CsCl-type RhSc was studied in DFT (PBE), where its V/N equals 16.8 Å^3/atom. When RhSc (Pm-3m) is measured, the volume is 16.45 Å³/atom (diffraction).
KDP-type NH6AsO4 was studied in r2SCAN0, where its calculated band gap equals 7.56 eV.